Computed values

| Compound | Space group | Case | Functional | Result | measured |
|---|---|---|---|---|---|
| Ba2Sc2O5 | Ima2 | - | DFT-r2SCAN | V/N 16.3 Å^3/atom | - |
| tantalum rhenium silicide TaReSi | Pnma | - | DFT-r2SCAN | magnetization M 0.00 μB per atom | - |
| (11$\bar{2}$0)-oriented AsGe$_{3}$LiTe$_{5}$ surface | R3m | - | r2SCAN+rVV10 | surface energy 0.46 J/m² | - |
| Ge$_{4}$SSe$_{3}$ | Pmn2$_{1}$ | - | DFT-HSE06 | E$_{f}$ -0.16 eV atom⁻¹ | - |
| (10$\bar{1}$0)-oriented α-titanium silicocarbide surface | - | - | DFT-r2SCAN | O adsorption energy (r2SCAN) -1.901 eV | - |
| calcium bismuth oxide CaBi$_{2}$O$_{4}$ | C2/m | - | r2SCAN+rVV10 | ρ$_{calc}$ 7.39 g/cm^3; decomposition energy ΔE$_{d}$ (compound minus competing phases) 28 meV/atom; cohesive energy of the solid 4.54 eV atom⁻¹ | - |
| lanthanum copper tungsten oxide LaCuW$_{2}$O$_{8}$ | P$\bar{1}$ | - | DFT-r2SCAN | ρ$_{calc}$ 7.10 g/cm^3; decomposition energy ΔE$_{d}$ (compound minus competing phases) 13 meV/atom; cohesive energy of the solid 6.34 eV atom⁻¹ | - |
| bismuth tantalum oxide Bi$_{7}$Ta$_{3}$O$_{18}$ | P1 | - | r2SCAN with spin-orbit coupling | r²SCAN spin-splitting energy ΔE at the CBM 23 meV; r²SCAN linear spin-splitting constant α$_{CBM}$ 0.17 eV Å; Rashba contribution to the spin texture at the conduction band edge (r2SCAN) 32 %; fraction of the CBM spin texture along a single axis (r2SCAN) 93 %; r²SCAN-calculated overall uniaxial share of spin polarisation at the conduction band edge 92 %; ΔE$_{valley}$ (VBM, r2SCAN) 0.000 meV | - |
| copper manganese oxide Cu$_{3}$Mn$_{3}$O$_{8}$ | C2/m | - | DFT-r2SCAN | elastic shear modulus 58 GPa; Young's modulus 156 GPa | - |
| lanthanum iridium oxide La$_{2}$IrO$_{6}$ | P2$_{1}$2$_{1}$2$_{1}$ | (010) facet | DFT-r2SCAN | surface energy 0.89 J/m² | - |
| lanthanum gold antimonide La$_{3}$Au$_{3}$Sb$_{4}$ | I$\bar{4}$3d | - | r2SCAN+rVV10 | E$_{f}$ -1.09 eV atom⁻¹ | - |
| Ga$_{3}$N$_{20}$O$_{56}$Ru | C2 | - | r2SCAN+rVV10 | bulk modulus B$_{0}$ 19 GPa | - |
| CSe$_{15}$V$_{16}$ | Fmm2 | - | DFT-r2SCAN | ρ$_{calc}$ 5.89 g/cm^3; cohesive energy of the solid 4.71 eV atom⁻¹ | - |
| copper gallium aluminum telluride Cu$_{2}$GaAlTe$_{4}$ | I$\bar{4}$ | - | DFT-HSE06 | calculated electronic band gap 1.56 eV | Cu2GaAlTe4 (alloy, I-42d): band gap 1.45 eV (nanostructure) |
| strontium hafnium oxide Sr$_{4}$HfO$_{6}$ | R$\bar{3}$c | - | DFT-r2SCAN | static dielectric constant for point-charge screening 18.6 | - |
| lead copper sulfide PbCu$_{3}$S$_{4}$ | I$\bar{4}$2m | - | a learned potential | energy of the lowest competing structure found in a search relative to this crystal (both relaxed with a machine-learning potential, not DFT) -26 meV/atom | - |